HSE06 hybrid DFT predicts that MnSn2TaO8 [Imm2, #44] (remark: doubtful: it includes the strain energy of another functional's geometry) has a formation energy of -2.05 eV per atom.

BEEF-vdW gives Ti5NbIr6 [Immm] (on the lattice of Ti5NbCo6) a density of states within about 0.4 eV of the Fermi level of 0.572 states/eV per atom.

BEEF-vdW gives MgSn2CdTe4 [P2/m, #10] a bulk modulus of 39 GPa.

PET-OMat-S (machine-learned potential) predicts that CoAu4Cu5 [P3m1, #156] (remark: without LO-TO splitting) has a highest zone-center phonon of 244 cm⁻¹.

MACE-MPA-0 (machine-learned potential) gives a 2D slab of BiSb3SeTe5 (+4% in-plane uniaxial strain perpendicular to the shortest lattice vector, other dimensions fixed) an energy relative to the unstrained cell of 6.947 meV/atom and a uniaxial stress, positive in tension of 1.608 N/m.

r2SCAN meta-GGA gives Sr3Mg2Ag2Bi4 [P-3m1, #164] (biaxial ε∥ = -1.2%, (0001) plane) an energy relative to the unstrained cell of 3.288 meV/atom and a mean in-plane stress, positive in tension of -1.394 GPa.

r2SCAN+D3(BJ) predicts that Ga8Te5Se3 [Pm, #6] (47% unlike-species pairs, Pm ordering) has a volume of 28.3 Å³ per atom.

HSE06 hybrid DFT gives Nb2GaSn3 [Fdd2, #43] a density of states within about 0.4 eV of the Fermi level of 0.382 states/eV per atom.

rVV10 gives C7H8P2O2 [P-1, #2] a volume of 11.3 Å³ per atom.

evGW0@PBEsol gives MgZnS2 [P-4m2, #115] (biaxial ε∥ = -0.75%, (001) plane) a calculated band gap of 4.27 eV.

r2SCAN meta-GGA gives Nb7Ni [Im-3m, #229] (lattice parameters set to V7Ni values) a magnetic moment of 0.00 μB per atom.

SevenNet-l3i5 (machine-learned potential) gives Mn4S3Se [P3m1, #156] a shear modulus (Hill average) of 13.43 GPa, a Young's modulus (Hill average) of 37.74 GPa, an elastic constant C11 of 85.87 GPa, an elastic constant C12 of 60.66 GPa, an elastic constant C13 of 54.45 GPa and an elastic constant C33 of 84.62 GPa.

r2SCAN meta-GGA gives Ba2YInAg2S2Se4 [C2/m, #12] (uniaxially strained by +0.75% along [100]) a volume of 25.9 Å³ per atom.

OFR2 predicts that MnFe2Al3 [Cmmm, #65] has a magnetic moment of 0.53 μB per atom.

optB88-vdW predicts that Ba3Ag3AlCd2Ge6 [F222, #22] has a density of states within about 0.4 eV of the Fermi level of 0.281 states/eV per atom.

HSE06 hybrid DFT predicts that ScPb2TaO6 [P4/mbm, #127] (uniaxial ε_[100] = -3%, ε⊥ = 0) has a calculated smallest direct gap of 2.820 eV, an energy relative to the unstrained cell of 12.32 meV/atom and a uniaxial stress, positive in tension of -9.638 GPa.

HSE06 hybrid DFT gives SrAuO2 [C2/m, #12] (uniaxially strained by -1% along [010]) a calculated smallest direct gap of 3.043 eV, an energy relative to the unstrained cell of 0.838 meV/atom and a uniaxial stress, positive in tension of -1.535 GPa.

Experiment gives unstrained SiO2 (P42/mnm) an optical gap of 8.75 eV (single crystal, 290 K, optical absorption threshold). HSE06 hybrid DFT predicts that SiO2 [P6322, #182] (uniaxial ε_[11-20] = -2.4%, ε⊥ = 0) has a calculated smallest direct gap of 7.425 eV and a median energy of the optical transitions of 15.87 eV.

PET-OMat-S (machine-learned potential) gives Ru8Ga [I4/mmm, #139] a shear modulus (Hill average) of 127.4 GPa, a Young's modulus (Hill average) of 327.6 GPa, an elastic constant C11 of 410.9 GPa, an elastic constant C12 of 165.8 GPa, an elastic constant C13 of 185.3 GPa and an elastic constant C33 of 394.0 GPa.

r2SCAN meta-GGA gives Sr2CaMgCl8 [Cmmm, #65] (biaxial ε∥ = -1%, (100) plane) an energy relative to the unstrained cell of 1.720 meV/atom and a mean in-plane stress, positive in tension of -0.788 GPa.

SevenNet-0 (machine-learned potential) gives CoCu2In4 [R-3m, #166] (remark: without LO-TO splitting) a highest zone-center phonon of 235 cm⁻¹.

vdW-DF-cx gives CoSnBr6 [R-3] a magnetic moment of 0.37 μB per atom.

r2SCAN meta-GGA gives Ni8CuAg [P4/m] (on the lattice of Pt8CuAg) a mean distance to the nearest neighbour of 2.553 Å and a mean distance from the Ni site to its 12 nearest neighbours of 2.772 Å.

MACE-MPA-0 (machine-learned potential) gives RbIrPO6 [P312, #149] (remark: without LO-TO splitting) a highest zone-center phonon of 694 cm⁻¹.

MACE-MPA-0 (machine-learned potential) gives Al2In4SbPAs4 [Cm] a lowest optical phonon at the zone centre (negative if imaginary) of 49.54 cm⁻¹.

SOGGA gives VCrO2 [R-3m, #166] (remark: not the ground state) a density of states within about 0.2 eV of the Fermi level of 0.735 states/eV per atom, a mean Fermi velocity of 2.745 10⁵ m/s, a spin polarisation near the Fermi level of 12.63 % and a largest spin moment on one atom of 2.438 μB.

rVV10 predicts that GeH3Cl [Cmc21, #36] (biaxial ε∥ = -2%, (001) plane) has a volume of 15.2 Å³ per atom.

DFT (PBEsol) predicts that Ag4NiIn3 [P2/m, #10] has a formation energy of 0.00 eV per atom.

DFT (PBEsol) gives Re5Al [Cmmm, #65] an elastic Debye temperature of 263.2 K.

SevenNet-l3i5 (machine-learned potential) predicts that Cu4Co3IrTe8 [R-3m] has a formation energy of 0.04 eV per atom.

PET-OMAD-S (machine-learned potential) gives SiSn [P63mc] (+3% biaxial strain in the (0001) plane) (remark: without LO-TO splitting) a highest zone-center phonon of 324 cm⁻¹.

HSE06 hybrid DFT predicts that MgCd3ZnS3Se2 [P1, #1] (47% unlike-species pairs, P1 ordering) has a density of 4.525 g/cm³, a mean distance to the nearest neighbour of 2.473 Å, a lattice constant a of 7.187 Å, a lattice constant b of 8.237 Å and a lattice constant c of 9.238 Å.